First-principles data

HSE06 gives Ti3GeTe8 (P2) a computed energy gap of 0.0 eV.
HSEsol gives intermetallic PtPdAgMg (Pmmm) a computed energy gap of 0.0 eV.
HSE06 predicts that MoTe2 (P-6m2) has a computed energy gap of 1.3 eV. As measured, MoTe2 (2H) has a band gap of 1.0 eV (bulk, approximate value).
HSE06 gives the scandium zinc indium oxide ScZn3InO6 (R3m) (at 4 GPa) a computed energy gap of 3.1 eV.
HSE06+D3(BJ) predicts that the zirconium tungsten sulfide ZrWS4 (P-6m2) has a computed energy gap of 0.0 eV.
TM gives Si3Ge2Sn (I-4m2) (at 3 GPa) (remark: doubtful: the gap is so narrow that the bands may be crossed or inverted) a computed energy gap of 0.1 eV.
M06-HF gives CdSiN2 (I-42d) (at 4 GPa) a computed energy gap of 9.6 eV.
HSE06 gives Ga2AlP2As (Cm) (+0.8% uniaxial strain along [100]) a computed energy gap of 2.1 eV.
B3LYP predicts that the mercury zinc selenide Hg3Zn2Se5 (Imm2) has a computed energy gap of 0.8 eV.
LDA predicts that strontium metatantalate (P-31m) has a computed energy gap of 4.4 eV. Experimentally, SrTa2O6 (phase not stated) has a band gap of 4.4 eV (powder).
HSE06 predicts that Zr2BiSb (R3m) (-2.25% uniaxial strain along [0001], other dimensions held) has a computed energy gap of 0.0 eV.
M06-SX gives trilead tetraoxide (Pbam) (+1.5% biaxial strain in the (100) plane) a computed energy gap of 2.1 eV. In the lab, unstrained Pb3O4 (red lead, P42/mbc) shows a band gap of 2.25 eV.
vdW-DF3-opt1 gives hafnium digermanide (Cmcm) (-4.5% biaxial strain in the (010) plane) a computed energy gap of 0.0 eV. Measurements on unstrained HfGe2 (Cmcm) find a band gap of 0 eV (a metal, no gap).
M08-SO gives Cd5Se3Te2 (Imm2) a computed energy gap of 2.5 eV. Measurements on CdSe0.6Te0.4 (hexagonal, P63mc) find a band gap of 1.55 eV (film, optical absorption).
HSE06 gives intermetallic Ti3Cu2Zn (P4/mmm) (on the lattice of Sc3Cu2Zn) a computed energy gap of 0.0 eV.
HSE06 gives AuAs3O8 (C2/m) a computed energy gap of 2.2 eV.
M06-SX gives RbAsS2 (Cc) (+2% biaxial strain in the (010) plane) a computed energy gap of 3.1 eV.
PBEsol predicts that CuCd2GaSe4 (I-4) (remark: doubtful: the gap is so narrow that the bands may be crossed or inverted) has a computed energy gap of 0.1 eV.
HSE06 predicts that platinum monosilicide (C2/m) has a computed energy gap of 0.0 eV. Measurements on PtSi (phase not stated) find a band gap of 0 eV (metallic, no gap).
r2SCAN-L gives BaFBr (P-6m2) (on the lattice of BaFI) a computed energy gap of 4.8 eV. In the lab, unstrained BaFBr (P4/nmm) shows an optical gap of 7.6 eV (excitation spectrum threshold).
HSE06+D3(BJ) gives HgSbP (Cm) (-0.8% uniaxial strain along [010]) a computed energy gap of 0.0 eV.
HSE06+D3(BJ) gives the bismuth aluminum oxide BiAlO3 (R-3) a computed energy gap of 4.1 eV.
HSE06 gives rock-salt MgSe (Fm-3m) (-3% biaxial strain in the (001) plane) a computed energy gap of 2.5 eV. Measurements on unstrained MgSe (zincblende, F-43m) find a band gap of 4.0 eV.
LAK predicts that ε-Hf3N2 has a computed energy gap of 0.0 eV.
rMS-RPBEl gives AuPAs (P3m1) a computed energy gap of 0.0 eV.
HSE06 predicts that trihafnium tetranitride (R-3m) has a computed energy gap of 2.0 eV. When Hf3N4 (I-43d) is measured, the band gap is 2.05 eV (soft X-ray absorption and emission spectroscopy).
LDA predicts that intermetallic Nb3VAu3 (P-6m2) (remark: not the ground state) has a computed energy gap of 0.0 eV.
r²SCAN gives the barium strontium telluride BaSrTe2 (R-3m) a computed energy gap of 2.0 eV.
HSE06 gives CuGa2AsSe2 (I-4m2) a computed energy gap of 0.9 eV.
DSH gives In4GaP4As (I-4m2) (at 2 GPa) a computed energy gap of 1.5 eV.
HSE06+D3(BJ) predicts that ruthenium diselenide (C2/m) (+2.4% shear strain between [001] and [010]) (remark: doubtful: the gap is so narrow that the bands may be crossed or inverted) has a computed energy gap of 0.1 eV. Experiment gives unstrained RuSe2 (Pa-3) a band gap of 0.9 eV.
DD-r2SCANH gives scheelite-type calcium molybdenum oxide (I41/a) (+2% uniaxial strain along [001], other dimensions held) a computed energy gap of 6.1 eV. Measurements on unstrained CaMoO4 (tetragonal scheelite, I41/a) find a band gap of 3.79 eV (powder, UV-vis diffuse reflectance).